Benchmark for ThOTe (P4/nmm)

Band gap
- calculated, PBE: 0.27 eV
- calculated, HSE06: 0.89 eV
- calculated, LDA: 0.00 eV
- calculated, MS2: 0.16 eV
- calculated, GW (G₀W₀@HSE06): 2.09 eV
- calculated, rev-vdW-DF2: 0.22 eV
- calculated, SCAN: 0.55 eV
- calculated, r²SCAN+rVV10, corrected for spin-orbit coupling: 0.27 eV
- calculated, vdW-DF-cx: 0.11 eV
- calculated, PBE0: 1.32 eV
- calculated, vdW-DF3-opt2: 0.19 eV
- calculated, HSE06+D3: 0.54 eV
- calculated, r2SCAN: 1.10 eV
- calculated, PBEsol: 0.00 eV
- expt.: 1.45 eV (optical gap, at an unstated temperature, by optical absorption, on a single crystal)

Density
- calculated, HSE06+D3: 10.09 g/cm³
- calculated, r2SCAN: 8.52 g/cm³
- calculated, HSE06: 8.5 g/cm³
- calculated, r²SCAN+D4: 9.53 g/cm³
- calculated, r²SCAN+rVV10: 9.58 g/cm³
- calculated, LDA: 10.09 g/cm³
- calculated, rev-vdW-DF2: 9.63 g/cm³
- calculated, HSEsol: 9.91 g/cm³
- calculated, r²SCANh: 8.54 g/cm³
- calculated, PBE: 9.46 g/cm³
- calculated, PBEsol: 9.89 g/cm³
- expt.: 9.72 g/cm³ (PbFCl type, X-ray density, X-ray diffraction)

Lattice constant c
- calculated, PBEsol: 7.501 Å
- calculated, vdW-DF-cx: 7.515 Å
- calculated, r²SCAN+D4: 7.69 Å
- calculated, AM05: 7.513 Å
- calculated, HSE06+D3: 7.414 Å
- calculated, MS2: 7.495 Å
- calculated, rev-vdW-DF2: 7.584 Å
- calculated, rVV10: 7.803 Å
- calculated, PBE: 7.715 Å
- calculated, revTPSS: 7.54 Å
- calculated, optB86b-vdW: 7.578 Å
- calculated, SCAN: 7.646 Å
- calculated, HSEsol: 7.496 Å
- calculated, LDA: 7.433 Å
- expt.: 7.52 Å
- expt.: 7.56 Å (PbFCl type, X-ray diffraction)